DFT results

- cubic Mn₃Al₂Si₃O₁₂ (Ia3̄d): B3LYP spin moment of Mn 4.35 μB
- chalcopyrite MnGeAs₂: PBE0 spin moment of Mn 4.32 μB
- orthorhombic Mn₂O₃ (Pbca): HSEsol spin moment of Mn 3.33 μB [measured: ordered moment 3.5 μB (for Mn, 2 K, neutron powder diffraction)]
- L12-ordered Mn₃Ir: r2SCAN0 spin moment of Mn 4.41 μB [measured: ordered moment 2.6 μB (L12 (AuCu3 type), for Mn)]
- orthorhombic TbMnO₃ (Pnma): BEEF-vdW (remark: 4f moments left out) spin moment of Mn 3.12 μB [measured: ordered moment 3.9 μB (single crystal, for Mn, 15 K, neutron diffraction)]
- cubic perovskite KMnF3 (Pm-3m): r2SCANh spin moment of Mn 4.22 μB [measured: ordered moment 5.1 μB (perovskite, for Mn, neutron diffraction)]
- Heusler Ru₂MnGe: LDA spin moment of Mn 2.81 μB [measured: ordered moment 3.8 μB (for Mn, neutron diffraction)]
- trigonal MnBr₂ (P3̄m1): HSEsol spin moment of Mn 4.53 μB [measured: ordered moment 5 μB (CdI2 type, for Mn)]